PBEsol gives grossular (Ca$_3$Al$_2$Si$_3$O$_{12}$) a cell volume per atom of 10.4 Å³/atom. In the lab, it shows a volume of 10.41 Å³/atom (348 K, diffraction). vdW-DF2 predicts that Sr$_3$Cu$_2$Sc$_2$O$_5$S$_2$ (I4/mmm) has a cell volume per atom of 16.6 Å³/atom. Experiment gives it a volume of 15.42 Å³/atom (diffraction). revTPSS predicts that NdPt2 (Fd-3m) has a cell volume per atom of 19.0 Å³/atom. As measured, it has a volume of 18.98 Å³/atom (diffraction). PBEsol predicts that spinel CdFe$_2$O$_4$ (Fd$\bar{3}$m) has a spin contribution to the Fe magnetic moment of 0.88 μB. PBE+D3 predicts that RbOs$_2$O$_6$ β-pyrochlore has a spin contribution to the Os magnetic moment of 0.00 μB. MACE-MPA-0 (a learned potential that was trained on PBE), at its own relaxed structure and not DFT's predicts that PrNi (Cmcm) has a cell volume per atom of 22.5 Å³/atom. In experiments on it, the volume is 22.06 Å³/atom (diffraction). G0W0 from r2SCAN predicts that ZrGeTe$_4$ (Cmc2$_1$) (on the r2SCAN+rVV10 structure) has a calculated smallest direct gap of 0.92 eV. r2SCAN predicts that Fe$_2$P (P$\bar{6}$2m) has an effective isotropic shear modulus μ of 117 GPa, an aggregate Young's modulus of 299 GPa, a polycrystalline Poisson's ratio ν of 0.279, an elastic stiffness coefficient c$_{11}$ of 386 GPa, an elastic stiffness coefficient c$_{12}$ of 157 GPa and an elastic stiffness coefficient c$_{13}$ of 153 GPa. PBE+D3 gives B6O (R-3m) a lattice parameter a of 5.363 angstrom and a length of lattice vector c of 12.221 angstrom. As measured, it has a = 5.385, c = 12.32 Å (rhombohedral, alpha-boron related, hexagonal setting, powder X-ray diffraction). PBE0 predicts that Mg$_{10}$Si$_3$O$_{14}$(OH)$_4$ (Pnn2) has a bulk modulus K of 151 GPa. In the lab, Mg10Si3O14(OH)4 (superhydrous B, Pnnm) shows a bulk modulus of 153.83 GPa (Hill average of single-crystal elastic constants). PBE gives Rb$_2$CuCl$_4$ (Cmce) a cell volume per atom of 30.2 Å³/atom. When it is measured, the volume is 28.70 Å³/atom (diffraction). r2SCAN predicts that NH6AsO4 (I-42d) has a cohesive energy E$_{coh}$ of 3.68 eV/atom. r2SCAN+rVV10 predicts that CoSn-type RhPb has a cohesive energy E$_{coh}$ of 4.60 eV/atom. PBE gives MoF$_5$ (C2/m) (remark: it relaxed far from the starting structure) a cell volume per atom of 19.9 Å³/atom. In the lab, it shows a volume of 14.65 Å³/atom (diffraction). revTPSS predicts that α-BaZn$_2$As$_2$ has a cell volume per atom of 22.7 Å³/atom. In experiments on it, the volume is 23.19 Å³/atom (diffraction). optB86b-vdW predicts that Rb2CuVS4 (Fddd) has a cell volume per atom of 25.9 Å³/atom. In experiments on Rb2CuVS4 (Fddd), the volume is 26.55 Å³/atom (293 K, diffraction). r2SCAN+rVV10 gives Hf$_2$SnC MAX phase (P6$_3$/mmc) an effective isotropic shear modulus μ of 96.3 GPa, an aggregate Young's modulus of 238 GPa, a polycrystalline Poisson's ratio ν of 0.238, an elastic stiffness coefficient c$_{11}$ of 265 GPa, an elastic stiffness coefficient c$_{12}$ of 67.5 GPa and an elastic stiffness coefficient c$_{13}$ of 109 GPa. As measured, it has a Young's modulus of 237 GPa (211 MAX phase). PBE+D3 predicts that baghdadite (Ca$_3$ZrSi$_2$O$_9$) has a static relative permittivity of 12.5. In the lab, Ca3ZrSi2O9 (P21/c) shows a static permittivity of 10.6 (cuspidine, ceramic, microwave frequency). optB88-vdW gives orthorhombic GeSe a cell volume per atom of 24.4 Å³/atom. Experiment gives GeSe (Pnma) a volume of 22.91 Å³/atom (diffraction). BEEF-vdW gives C15 LaRh$_2$ a cell volume per atom of 19.4 Å³/atom. When it is measured, the volume is 18.49 Å³/atom (diffraction). PBE+D3 predicts that LaRu$_4$Sb$_{12}$ (Im$\bar{3}$) has a bulk modulus K of 106 GPa. In the lab, it shows a bulk modulus of 98 GPa (filled skutterudite). B3LYP gives beta-MnS (F$\bar{4}$3m) (remark: without LO-TO splitting) a highest-frequency Γ mode without LO–TO splitting of 265 cm⁻¹. Experimentally, MnS (rock salt, Fm-3m) has a highest zone-centre phonon of 185 cm⁻¹ (infrared reflectance). vdW-DF-cx gives Na$_3$WO$_4$Cl (P4/nmm) a formation enthalpy of -2.15 eV/atom. revTPSS gives Na$_2$CdGe$_2$Se$_6$ (Cc) a formation enthalpy of -0.64 eV/atom. LDA predicts that scheelite-type SrMoO4 (I41/a) has a v$_L$ of 5.11 km/s, a transverse sound velocity of 2.69 km/s and a Debye characteristic temperature of 371 K. In the lab, it shows a longitudinal speed of sound of 5.106 km/s (298 K, Hill average from single-crystal elastic constants, ultrasonic pulse), a transverse speed of sound of 2.712 km/s (Hill average from single-crystal elastic constants, ultrasonic pulse) and a Debye temperature of 252 K (scheelite, from elastic constants). AM05 predicts that SnP$_2$S$_6$ (R3) (remark: it relaxed far from the starting structure) has a cell volume per atom of 38.0 Å³/atom. rev-vdW-DF2 predicts that scheelite-type LiGdF$_4$ has a magnetic moment per atom of 1.17 μB/atom. r2SCAN0 gives K2Mo3O10 (C2/c) a calculated band gap of 6.08 eV. r2SCAN+rVV10 gives KCN (Pmmn) a cohesive energy E$_{coh}$ of 4.86 eV/atom. optB86b-vdW predicts that TbMnO$_3$ (Pnma) has a lattice parameter a of 5.856 angstrom, a unit cell dimension b of 7.350 angstrom and a length of lattice vector c of 5.242 angstrom. Experiment gives it a = 5.293, b = 5.838, c = 7.402 Å (orthorhombic perovskite, Pbnm setting, on the paper's own axes). HSE06 gives CsCl-type TlCl a bulk modulus K of 23 GPa. When it is measured, the bulk modulus is 23.5 GPa. revPBE predicts that bismuthinite (Bi$_2$S$_3$) (Pnma) (remark: it relaxed far from the starting structure) has a lattice parameter a of 16.099 angstrom, a unit cell dimension b of 4.062 angstrom and a length of lattice vector c of 10.866 angstrom. Experiment gives it a = 11.316, b = 3.971, c = 11.178 Å (diffraction, on the paper's own axes).